First-principles data

BiO3Y in No. 62
functional: r2SCAN meta-GGA
computed band gap: 3.35 eV
experiment: BiO3Y (defective fluorite-type cubic, Fm-3m): smallest direct gap = 3.6 eV (film, spectroscopic ellipsometry and optical transmission)